Computed values

Calculations on tetragonal CdPb3Se4 (P4/mmm) with r2SCAN (remark: doubtful: the gap is so narrow that the bands may be crossed or inverted) yield a calculated minimum direct band gap of 0.575 eV.

Calculations on orthorhombic SbScTe3 (Cmc21) with evGW0@r2SCAN yield a calculated minimum direct band gap of 1.744 eV.

Calculations on monoclinic ordered Pb2CdTe2.5Se0.5 (C2/m) ((001) biaxial strain, ε = -2%) with HSE06 (remark: doubtful) yield a calculated minimum direct band gap of 0.757 eV.

With HSE06, we obtain for triclinic Mg2O7V2 (ε_[010] = -0.5%, uniaxial) a calculated minimum direct band gap of 4.566 eV, an orientationally averaged effective hole mass (harmonic average) of 2.834 mₑ, a strain energy of 0.157 meV per atom and a uniaxial stress (+ tensile, − compressive) of -0.367 GPa.

Calculations on tetragonal Ba2HfSe4 (I4/mmm) with HSE06 yield a calculated minimum direct band gap of 1.365 eV.

Calculations on orthorhombic Cu3PSe4 (Pmn21) (ε_[100] = +1%, uniaxial) with HSE06 (remark: doubtful: the result may owe much to the strain of another method's geometry) yield a calculated minimum direct band gap of 1.119 eV. Measurements on unstrained Cu3PSe4 (Pmn21) find a band gap of 1.35 eV (optical band gap).

With DD-RSH-CAM, we obtain for triclinic F2O2Pd (P-1) (at 1 GPa) a calculated minimum direct band gap of 3.256 eV.

With evGW0@r2SCAN, we obtain for monoclinic AsGaIn2P2 (Cm) a calculated minimum direct band gap of 1.258 eV.

With LDA+SOC, we obtain for monoclinic Cl6CsV (C2/m) (remark: doubtful: it relaxed to a cell whose proportions differ from the given one's by over 8%) a calculated minimum direct band gap of 0.629 eV.

With LDA, we obtain for wurtzite AlN (P63mc) (+1.12% shear strain between [11-20] and [1-100]) a calculated minimum direct band gap of 4.293 eV. When unstrained AlN (hexagonal, P63mc) is measured, the band gap is 5.9 eV (293 K).

Calculations on monoclinic Rb2Se5Si2 (C2/c) with evGW0@r2SCAN yield a calculated minimum direct band gap of 4.388 eV.

Calculations on Mg3BN3 (P4/mmm) (+1% biaxial strain in the (001) plane) with HSE12s yield a calculated minimum direct band gap of 1.519 eV and a median of the optical transition energies of 9.224 eV.

With HSE06, we obtain for tetragonal Ag2MgO4Si (I-4) a calculated minimum direct band gap of 2.817 eV and a median of the optical transition energies of 10.17 eV.

Calculations on In4GeSb2Se (I-42m) with HSE06 yield a calculated minimum direct band gap of 0.225 eV.

With RS-DDH, we obtain for tetragonal CH4N2O (P4/nmm) a calculated minimum direct band gap of 8.329 eV.

With HSEsol, we obtain for monoclinic ordered Rb1.5K0.5HgPb (Pm) a calculated minimum direct band gap of 0.609 eV.

With LDA, we obtain for CaPbSn2O6 (Pmm2) a calculated minimum direct band gap of 2.157 eV.

With B1WC, we obtain for monoclinic C10H8BrAs3O2 (P21/m) a calculated minimum direct band gap of 2.533 eV.

With r2SCAN+rVV10, we obtain for 2H-Te2W (P63/mmc) (at 3 GPa) a calculated minimum direct band gap of 1.141 eV.

With vdW-DF3-opt1, we obtain for NaAgGa2S4 (I-42m) a calculated minimum direct band gap of 1.145 eV.

Calculations on trigonal Ag2BaMgO8V2 (P-3) (ε_[0001] = -0.8%, uniaxial) with PBE0 yield a calculated minimum direct band gap of 5.419 eV.

Calculations on monoclinic PtS3SeSn (Pm) with HLE16 yield a calculated minimum direct band gap of 1.447 eV.

Calculations on Pb3Zn3Se4Te2 (P3m1) with PBEsol+D3(BJ) yield a calculated minimum direct band gap of 0.475 eV.

With AM05, we obtain for monoclinic F8Na3Ta (C2/c) a calculated minimum direct band gap of 5.034 eV.

With TASK, we obtain for tetragonal Ga4GePb4S12 (P-421c) ((001) biaxial strain, ε = +2.4%) a calculated minimum direct band gap of 3.694 eV. In the lab, unstrained Ga4GePb4S12 (P-421c) shows a band gap of 2.35 eV (optical spectrum).

Calculations on Pb3SeSTe (C2/c) with r2SCAN yield a calculated minimum direct band gap of 0.622 eV.

With GW (G0W0 from r2SCAN), we obtain for orthorhombic MoNb2O8 (Cmm2) a calculated minimum direct band gap of 3.114 eV.

With MN12-SX, we obtain for triclinic C4H5N3O2 (P1) (at 6 GPa) a calculated minimum direct band gap of 3.013 eV and an orientationally averaged effective hole mass (harmonic average) of 1.424 mₑ.

With LDA, we obtain for triclinic C4H20B4Cl2N2O6 (P-1) (at 3 GPa) a calculated minimum direct band gap of 3.757 eV.

With MGGAC, we obtain for hexagonal InS2Sc (P63/mmc) a calculated minimum direct band gap of 1.849 eV.

With M08-HX, we obtain for triclinic GaSe2 (P1) (ε_[100] = +1.6%, uniaxial) a calculated minimum direct band gap of 4.082 eV.

Calculations on rhombohedral BeCd3STe3 (R3m) with HSE06 yield a calculated minimum direct band gap of 1.830 eV and an orientationally averaged effective hole mass (harmonic average) of 0.461 mₑ.